Calculated properties

SrCaAg10 (Pmmm) / r²SCAN / absorption of a small sphere in water (400 to 700 nm) 58 μm²/μm³ / absorption of a small sphere in water (700 to 1350 nm) 2.8 μm²/μm³
Au<sub>4</sub>Sn<sub>5</sub>Bi (Immm) / r²SCAN / net moment 0.00 μB/atom
Ba<sub>4</sub>Pd<sub>3</sub>Ge (Pmm2) / r²SCAN / elastic constant (C44) 13.2 GPa / elastic constant (C55) 11.0 GPa / elastic constant (C66) 8.1 GPa
La<sub>3</sub>PdAu<sub>2</sub>Hg<sub>2</sub>In (Amm2) / r²SCAN / interband ε2 (0.5 eV) 73 / interband ε2 (0.75 eV) 40 / interband ε2 (1 eV) 29 / interband ε2 (1.25 eV) 23 / interband ε2 (1.5 eV) 31 / interband ε2 (2 eV) 14
Sc<sub>2</sub>Ni<sub>3</sub>Si<sub>4</sub> (Cmce) / r²SCAN / interband ε2 (3 eV) 14 / interband ε2 (5 eV) 11
NiBSe<sub>3</sub> (C2/m) / r2SCAN+rVV10 shifted to the HSE06 gap / refractive index at 589 nm (along b) 3.70 / refractive index at 589 nm (perpendicular to the bc plane) 3.94 / refractive index at 589 nm (along c) 4.19
La2MgPt3Si4 (P-4m2) / r²SCAN / nearest neighbours (Pt–Si) 2.44 Å / nearest neighbours (Mg–Si) 2.61 Å / nearest neighbours (La–Si) 3.24 Å
Er2Mn12P7 (P-6) / r²SCAN (remark: metallic, and in good metals electrons carry most of the heat) / bulk over shear modulus 1.12 / longitudinal sound speed 5.31 km/s / transverse sound speed 3.39 km/s / mean sound speed 3.72 km/s / Debye temperature 461 K / minimum lattice thermal conductivity 1.2 W/(m K)
KRhF<sub>5</sub> (Imma) / r²SCAN / energy above hull 15 meV/atom / cohesive energy 3.71 eV/atom / density 3.52 g/cm³
Y<sub>3</sub>Pt<sub>8</sub>Cu (R3m) / r²SCAN / permittivity at 633 nm (ε1) 5.2 / permittivity at 633 nm (ε2) 24
La<sub>2</sub>YNi<sub>2</sub>B<sub>2</sub>N<sub>3</sub> (I4/mmm) / r²SCAN / interband ε2 (0.5 eV) 32 / interband ε2 (0.75 eV) 13 / interband ε2 (1 eV) 5.1 / interband ε2 (1.25 eV) 4.1 / interband ε2 (1.5 eV) 4.3 / interband ε2 (2 eV) 6.7
LaMgNiGe<sub>2</sub> (P4/nmm) / r²SCAN / energy of formation -0.72 eV/atom
Co<sub>2</sub>Pt<sub>3</sub> (I4/mmm) / r²SCAN / interband ε2 (3 eV) 13 / interband ε2 (5 eV) 6.3
ZrTiF<sub>6</sub> (R-3m) / r2SCAN+U / electron mass (in the ab plane) 2.1 m_e / electron mass (along c) 2.4 m_e
ScTeS (Cmcm) / r2SCAN+rVV10 / plasma frequency 3.75 eV / rms Fermi velocity 7.21 ×10⁵ m/s / resistivity times mean free path 27.7 ×10⁻¹⁶ Ω m² / lowest plasma frequency 1.40 eV / highest plasma frequency 6.15 eV / resistivity times mean free path along best axis 11.2 ×10⁻¹⁶ Ω m²
NiRhPt2 (P4/mmm) / r²SCAN / magnetisation 0.40 T / spin polarisation at Fermi level -40 %
Ba<sub>2</sub>GaTiS<sub>5</sub> (Cmc2<sub>1</sub>) / r2SCAN+rVV10 / quadrupole coupling size (Ti) 34.7 MHz / highest NQR line (Ti) 7.39 MHz
La<sub>2</sub>Au<sub>4</sub>Ga<sub>3</sub>Bi (P-4m2) / r²SCAN / electrons per atom (filled shells, Ga 4s) 1.3 / band centre from the Fermi level (filled shells, Ga 4s) -6.41 eV / electrons per atom (filled shells, Ga 4p) 2.3 / band centre from the Fermi level (filled shells, Ga 4p) -3.03 eV / electrons per atom (filled shells, Bi 6s) 1.7 / band centre from the Fermi level (filled shells, Bi 6s) -11.20 eV
Ag<sub>8</sub>Au (I4/mmm) / r²SCAN / states at Fermi level with spin-orbit coupling 0.23 per eV per atom
Sc<sub>6</sub>Se<sub>2</sub>S (P2<sub>1</sub>/c) / r²SCAN / elastic constant (C11) 120 GPa / elastic constant (C12) 51.3 GPa / elastic constant (C13) 39.0 GPa / elastic constant (C22) 150 GPa / elastic constant (C23) 55.1 GPa / elastic constant (C33) 138 GPa
C<sub>6</sub>H<sub>9</sub>N<sub>3</sub>O<sub>5</sub>S (Cc) / r2SCAN+rVV10 / volume 9.6 Å³/atom; vs expt.: volume 10.01 Å³/atom (293 K, diffraction)
SrFe<sub>2</sub>I<sub>8</sub> (C2/m) / r2SCAN+U+rVV10 / net moment 0.00 μB/atom
CaRhPtAl<sub>5</sub> (Imm2) / r²SCAN / permittivity at 633 nm (ε1) -5.8 / permittivity at 633 nm (ε2) 16
TlNiCl<sub>3</sub> (P6<sub>3</sub>/mmc) / r2SCAN+U / energy above hull 0.0 meV/atom / density 5.08 g/cm³ / formation energy with spin-orbit coupling -1.067 eV/atom